Calculated properties

Compound, Space group, System, Theory, Remark, Result, experimental value
Ir1 Te2 Y3, Immm, -, r²SCAN+rVV10, -, first-neighbor distance r(Y–Ir) 2.73 Å; first-neighbor distance r(Y–Te) 3.08 Å, -
Cs2 O12 Os1 U3, R3̄m, -, r²SCAN, -, main component V_zz of the EFG tensor at Os 1.22 ×10²¹ V/m²; η_Q(Os) 0.62, -
Ni3Pd3Se8, R-3m, -, r²SCAN, -, Weiss constant θ 117 K, -
Hf3 O8 Ti1, P1̄, Nb_Ti, r²SCAN with HSE06 band edges, further charges may be stable, E_c − ε(+/0) 0.72 eV, -
Ir1 Li2 O6 Pa1, R3̄, -, r²SCAN shifted to the HSE06 gap, -, direct optical absorption coefficient α at λ = 589 nm 8.5 per μm, -
KCuS, Pnma, -, GW (G0W0 from r²SCAN), -, computed energy gap 3.50 eV, -
Co2 O4 Zn1, Fd3̄m, r2SCAN+U relaxed structure, G0W0 from r²SCAN, -, computed lowest direct bandgap 2.60 eV, "Co2 O4 Zn1 (Fd-3m): band gap = 1.3 eV (film, x-ray photoemission and absorption with optical spectroscopy)"
Al2 Se3 Te1 Zn1, P1, -, r²SCAN+rVV10, -, per-axis rms displacement of Zn atoms from equilibrium at 298 K 0.116 Å; per-axis rms displacement of Al atoms from equilibrium at 298 K 0.102 Å; per-axis rms displacement of Te atoms from equilibrium at 298 K 0.100 Å; per-axis rms displacement of Se atoms from equilibrium at 298 K 0.102 Å, -
Au1 Hf1 Rh1 Zn1, I4̄m2, -, r²SCAN, -, main component V_zz of the EFG tensor at Hf -2.76 ×10²¹ V/m²; magnitude of the Hf quadrupole coupling constant 225 MHz; maximum hafnium nuclear quadrupole resonance (NQR) frequency 48.1 MHz, -
SrFePdAl5, Imm2, -, r²SCAN + SOC, -, anisotropy constant K 0.0044 MJ/m³; magnetocrystalline anisotropy energy 0.0040 meV per magnetic atom, -
Co1 Pd1 Rh2, R3m, -, r²SCAN + SOC, -, orbital contribution to the Pd magnetic moment with spins oriented along the c axis 0.016 μ_B; m_L(Co) with spins along the a direction 0.082 μ_B; m_L(Pd) with spins along the a direction 0.017 μ_B, -
LaRh4Ir2, I4/mmm, 193Ir Mössbauer spectrum, r²SCAN, -, quadrupolar splitting for Ir 0.35 mm/s; main component V_zz of the EFG tensor at Ir 2.25 ×10²¹ V/m²; η_Q(Ir) 0.00, -